Computed values

monoclinic Sr2UCu2S5 (010) surface [C2/m], 5.9 Å thick film by GGA-PBEsol -> net magnetization 0.20 μ_B/atom
Co6Pt2Ni [C2/m] by vdW-DF2 -> net magnetization 1.22 μ_B/atom
hexagonal Ni5Al (10-10) surface [P-62m], 7.4 Å thick film by LDA -> net magnetization 0.23 μ_B/atom
tetragonal Ru2CoCuAl4 (110) surface [P4mm], 8.4 Å thick film by GGA-PBEsol -> net magnetization 0.00 μ_B/atom
tetragonal IrRhCo2Al4 [P4/mmm] by BEEF-vdW -> net magnetization 0.05 μ_B/atom
rhombohedral NbV2C2 (11-20) surface [R-3m], 7.5 Å thick film by HSE -> net magnetization 0.17 μ_B/atom
rhombohedral V3PtS7Te [R3m] by LAK -> net magnetization 0.27 μ_B/atom
B1 NpSb (001) surface, 12.2 Å thick film by PBEsol+SOC -> net magnetization 1.77 μ_B/atom
cubic Mg3Gd (110) surface [Fm-3m], 7.7 Å thick film by r²SCAN (remark: not the ground state) -> net magnetization 2.06 μ_B/atom
rhombohedral Ni3Cu [R-3m] by BEEF-vdW -> net magnetization 0.37 μ_B/atom
PdNi4 [I4/m], (110) surface, 8.0 Å film by HSE03 (remark: doubtful: the run may have ended in a false, metastable or unconverged electronic or spin state) -> net magnetization 0.79 μ_B/atom
orthorhombic USeTe [Pnma] by r²SCAN -> net magnetization 0.68 μ_B/atom; vs experiment: saturation moment per atom = 0.54 μB (magnetisation)
CrSb3S8 [R-3m] by rVV10 -> net magnetization 0.13 μ_B/atom
NbPd8, (100) film, approx. thickness: 8 Å, orientation: {110} (parent cubic basis), substitution: Ni for outermost Pd by r²SCAN -> net magnetization 0.31 μ_B/atom
hexagonal BaMn3As3 [P6_3/m] by r²SCAN (remark: doubtful: it relaxed to a cell whose proportions differ from the given one's by over 8%) -> net magnetization 1.69 μ_B/atom
tetragonal URh2Ge2 (100) surface [P4/nmm], 8.3 Å thick film by GGA-PBEsol (remark: not the ground state) -> net magnetization 0.36 μ_B/atom
rhombohedral Fe2O3 (10-11) surface [R-3c], 7.8 Å thick film by GGA-PBEsol -> net magnetization 0.79 μ_B/atom
orthorhombic CeSI (001) surface [Pbca], 7.4 Å thick film by GGA-PBEsol -> net magnetization 0.33 μ_B/atom
Mn2BrI5 [Amm2] by vdW-DF2 -> net magnetization 1.00 μ_B/atom
cubic FeRh2In [Fm-3m] by HSE12s -> net magnetization 1.25 μ_B/atom
hexagonal LaPrRh6B4 [P6/mmm] by GGA-PBEsol -> net magnetization 0.16 μ_B/atom
tetragonal Fe2Pt3Ni (110) surface [P4/mmm], 7.6 Å thick film by GGA-PBEsol -> net magnetization 1.27 μ_B/atom
trigonal Fe6Co5Ni [P-3m1] by HSE -> net magnetization 2.50 μ_B/atom
FeCo2 [C2/m], (001) surface, 7.9 Å film by SOGGA -> net magnetization 2.08 μ_B/atom